First-principles data

Crystal  Symmetry  Method  Result  experimental value
KLi2Bi  Pmmn, No. 59  PBE  enthalpy of formation -0.50 eV atom⁻¹  -
AgPbTe2  Fd-3m, No. 227  r2SCAN+rVV10  theoretical density 8.30 g cm⁻³; E_hull (compound itself excluded from the hull) 60 meV atom⁻¹; E_coh per atom 3.03 eV atom⁻¹; N(E_F) 0.56 per eV per atom  -
stillwellite-type LaSiBO5  P3_121, No. 152  DD-r2SCANH with spin-orbit coupling  computed E_gap 8.80 eV  -
NaTl2  P6/mmm, No. 191  r2SCAN  enthalpy of formation -0.10 eV atom⁻¹  -
B2O3  P6_1, No. 169  r2SCAN0  average volume per atom 7.0 Å3/atom  B2O3 (P3121): volume 9.05 Å³/atom (diffraction)
Na2BaMnV2O8  P-3, No. 147  r2SCAN  theoretical density 4.10 g cm⁻³; E_hull (compound itself excluded from the hull) -25 meV atom⁻¹; E_coh per atom 5.46 eV atom⁻¹  -
Ti6Ru2Os7Ge5  R3m, No. 160  r2SCAN  largest atom-resolved magnetic moment 1.15 μB; μ_0M 0.00 T; Fermi-level spin polarization magnitude 0.0 %; energy of the lowest non-ferromagnetic order relative to the ferromagnetic state -1 meV per magnetic atom  -
RbRuBrF5  P-1, No. 2  r2SCAN+rVV10  average volume per atom 18.3 Å3/atom  -